Computed values

NaLiY2S4 (C2/m) by DFT-PBEsol -> unit-cell parameter a 12.85 Å, lattice constant b 3.901 Å, unit cell dimension c 6.760 Å, cell angle beta (conventional cell) 99.93 °
α-quartz silica by DFT-PBEsol -> unit-cell parameter a 4.945 Å, unit cell dimension c 5.438 Å [experimental value: a = 4.916, c = 5.409 Å (diffraction)]
Sc3AlN4 (I4/mmm), Zr substituting for Sc (site 2 of 2), 1 in 12 by DFT-PBE -> unit-cell parameter a 4.460 Å, unit cell dimension c 8.777 Å, mean dopant-site bond length (CN = 6) 2.237 Å, relative change in mean atomic volume 0.253 %
ordered Sn0.0625Ge0.0625Si0.875 (Cm) by DFT-PBEsol -> unit-cell parameter a 12.83 Å, lattice constant b 7.764 Å, unit cell dimension c 9.295 Å
InGaAsBi (R3m), Pb on the In site (Pb_In), 1 in 7 by DFT (r2SCAN) -> unit-cell parameter a 4.433 Å, unit cell dimension c 21.64 Å, mean dopant-site bond length (CN = 4) 2.881 Å, relative change in mean atomic volume 1.698 %
Hf2ZrTiO8 (I-42m) by DFT-PBE -> unit-cell parameter a 5.045 Å, unit cell dimension c 10.51 Å, density 7.745 g cm⁻³, avg. NN distance rNN 1.983 Å, average nearest-neighbor distance around Hf (CN = 4) 2.047 Å
rubidium iron molybdate (RbFeMo2O8) (P-3m1) by DFT (LDA) -> unit-cell parameter a 5.506 Å, unit cell dimension c 7.065 Å, density 4.130 g cm⁻³, avg. NN distance rNN 1.856 Å, closest atom–atom distance 1.728 Å [experimental value: a = 5.69, c = 7.48 Å]
ZrTiAs2 (P-6m2), Sn substituting for As (next to 6 Zr), 1 in 16 by DFT-PBEsol -> unit-cell parameter a 3.709 Å, unit cell dimension c 12.46 Å, mean dopant-site bond length (CN = 6) 2.857 Å, relative change in mean atomic volume 1.306 %
TiNbO4 (I-4m2) by DFT (r2SCAN) -> unit-cell parameter a 3.905 Å, unit cell dimension c 9.758 Å, density 4.569 g cm⁻³, avg. NN distance rNN 1.997 Å, closest atom–atom distance 1.995 Å
Cs2SnBr2I4 (Imm2) by DFT-PBEsol -> unit-cell parameter a 8.093 Å, lattice constant b 11.35 Å, unit cell dimension c 8.010 Å, density 4.749 g cm⁻³, avg. NN distance rNN 3.036 Å, closest atom–atom distance 2.639 Å
hexagonal GST124 by DFT-PBE -> unit-cell parameter a 4.322 Å, unit cell dimension c 39.40 Å, density 6.461 g cm⁻³, avg. NN distance rNN 3.021 Å, closest atom–atom distance 2.987 Å [experimental value: a = 4.25, c = 41 Å (trigonal), density 6.467 g/cm³ (stable, layered, calculated from lattice parameters)]
Ru5Si3 (Pbam) by DFT (r2SCAN) -> unit-cell parameter a 5.240 Å, lattice constant b 9.793 Å, unit cell dimension c 4.022 Å
MgCuP (Pnma), Pb substituting for Cu, 1 in 8 by DFT (r2SCAN) -> unit-cell parameter a 6.755 Å, lattice constant b 3.867 Å, unit cell dimension c 7.445 Å, mean dopant-site bond length (CN = 4) 2.716 Å, relative change in mean atomic volume 10.18 %
WC-type tantalum nitride by DFT-PBEsol -> unit-cell parameter a 2.923 Å, unit cell dimension c 2.871 Å [experimental value: a = 2.934, c = 2.883 Å (powder XRD refinement)]
MnNiZn2Te4 (Pmm2), under +2% of biaxial strain in the (001) plane ({001} on the underlying tetragonal axes) by DFT-PBE (remark: doubtful) -> unit-cell parameter a 4.404 Å, lattice constant b 8.758 Å, unit cell dimension c 5.951 Å
gold (Au), substitutional Co (Co_Au), 1 in 27 by DFT-PBE -> unit-cell parameter a 4.140 Å, mean dopant-site bond length (CN = 12) 2.880 Å, relative change in mean atomic volume -1.096 %